Calculated properties

With r2SCAN meta-GGA, we obtain for RbPt3B (P6/mmm) a flat-surface absorptance averaged over the solar spectrum of 44 %, a plasmonic figure of merit −ε′/ε″ at 633 nm of 0.00, a reflectance R at λ = 633 nm of 45 %, a visible light transmittance of a film 10 nm thick of 24 % and a variation of reflectance R with polarisation at 633 nm of 14 points.
Calculations on K2Te3 (C2/c) with r2SCAN meta-GGA yield a net spin moment of 0.0 μB/atom.
Calculations on CsPbF3 (Pna21) with r2SCAN meta-GGA yield a formation enthalpy of -2.7 eV/atom.
With r2SCAN meta-GGA, we obtain for YbRhIn4 (Pmma) a density ρ of 8.99 g/cm³, a formation energy with respect to competing phases of 26 meV atom⁻¹, a cohesive energy (E_coh) of 3.37 eV/atom and a D(E_F) of 0.40 per eV per atom.
Calculations on K2Mg(SeO3)2 (R-3m) with r2SCAN meta-GGA yield a volume per atom of 15 A^3/atom.
With G0W0 with spin-orbit coupling, we obtain for NaAg3Sc4S8 (P-3m1) a computed bandgap energy of 2.3 eV.
With r2SCAN meta-GGA, we obtain for PtBeZn (P63/mmc) a volume per atom of 12 A^3/atom.
With r2SCAN+rVV10, we obtain for Zn3BeTe4 (P-43m) a net spin moment of 0.0 μB/atom.
In the lab, CaMg2N2 (P-3m1) shows a band gap of 3.25 eV (powder, optical reflectance). With HSE06 hybrid DFT, we obtain for CaMg2N2 (P-3m1) a computed direct band gap of 3.26 eV.
Calculations on YCoC (P42/mmc) with r2SCAN+rVV10 yield a flat-surface absorptance averaged over the solar spectrum of 53 %, a plasmonic figure of merit −ε′/ε″ at 633 nm of 0.00, a reflectance R at λ = 633 nm of 50 %, a visible light transmittance of a film 10 nm thick of 29 %, a variation of reflectance R with polarisation at 633 nm of 12 points and a mean imaginary relative permittivity ε″ due to interband transitions in the 800–2500 nm range of 18.2.
With r2SCAN meta-GGA, we obtain for W3O6(BO3)2 (P2) a computed direct band gap of 2.85 eV.
With r2SCAN+D4, we obtain for LuBi3O6 (R3) a formation enthalpy of -1.9 eV/atom.
With DFT (PBEsol), we obtain for SrIn6Al (Fm-3m) a computed bandgap energy of 0.0 eV.
Calculations on Na3Mg3HgPb2 (P-62m) with r2SCAN meta-GGA yield a density ρ of 5.56 g/cm³, a cohesive energy (E_coh) of 1.79 eV/atom and a D(E_F) of 0.485 per eV per atom.
Calculations on CaZnI (P-3m1) with r2SCAN+rVV10 yield a density ρ of 4.19 g/cm³, a formation energy with respect to competing phases of 118 meV atom⁻¹, a cohesive energy (E_coh) of 2.74 eV/atom and a D(E_F) of 0.41 per eV per atom.
Calculations on SnSb2As2 (R-3m) with rev-vdW-DF2 yield a volume per atom of 25 A^3/atom.
Calculations on Ag2SrSnSe4 (I222) with r2SCAN+rVV10 yield a volume per atom of 26 A^3/atom.
With Boltzmann equation in PBEsol, we obtain for Zn2VN3 (Cmc21) (temperature: 300) a mean κ_L at 300 K (BTE, PBEsol) of 25.91 W m-1 K-1.
Calculations on LuPd2Au (I4/mmm) with r2SCAN meta-GGA yield a phonon-limited resistivity at 300 K along the most conductive direction (r2SCAN) of 7.09 micro-ohm cm.
Calculations on Li6NCl3 (Fm-3m) with HSE06 hybrid DFT yield a computed direct band gap of 3.81 eV.
Calculations on Li7TlSe2 (I4/mmm) with DFT (PBE) yield a formation enthalpy of -0.8 eV/atom.
Calculations on CaBiI (P4/nmm) with r2SCAN+rVV10 yield a formation enthalpy of -1.2 eV/atom.
With a symmetry test for piezoelectricity, we obtain for NaI (P63/mmc) a maximum piezoelectric energy-harvesting FOM (e31,f)²/(ε_0ε_r) of 0.0 GPa, a hydrostatic piezoelectric charge coefficient of 0.0 pC/N, a highest piezoelectric charge constant in shear of 0.0 pC/N and a highest piezoelectric coupling k² for thickness-shear vibration of 0.0 %.
Calculations on Ti2AlB2 (P-6m2) with r2SCAN meta-GGA yield a formation enthalpy of -0.8 eV/atom.
Calculations on SrBC3N3 (R-3c) with r2SCAN meta-GGA (remark: without LO-TO splitting) yield a highest optical phonon frequency at Γ of 2166 cm^-1.
With r2SCAN meta-GGA, we obtain for ScVC2 (R-3m) a volume per atom of 10 A^3/atom.
With r2SCAN meta-GGA, we obtain for Ti2NbIn (P4/mmm) a max. atomic moment of 0.54 μ_B, a saturation magnetization of 0.00 T, an absolute spin polarisation at the Fermi level of 0.0 % and a ferromagnetic stabilization energy relative to the lowest competing magnetic order of -18.1 meV per magnetic atom.
With HSE06 hybrid DFT, we obtain for NaTlS (P4/nmm) a computed bandgap energy of 1.9 eV.
Calculations on HfCu2P2 (P-3m1) with phonons alone in r2SCAN, at 300 K yield an electron λ_mfp (300 K, r2SCAN) of 20.0 nm.
With r2SCAN meta-GGA, we obtain for AgScTe4 (P21/c) a formation enthalpy of -0.6 eV/atom.
With r2SCAN, of the electrons alone, at long wavelengths, we obtain for Ag2SeI6 (C2/m) an optical anisotropy Δn of 1.886 and a refractive index of 3.085.
With r2SCAN meta-GGA, we obtain for Sr4Cl5F3 (Pm) a density ρ of 3.74 g/cm³, a formation energy with respect to competing phases of 59 meV atom⁻¹ and a cohesive energy (E_coh) of 4.72 eV/atom.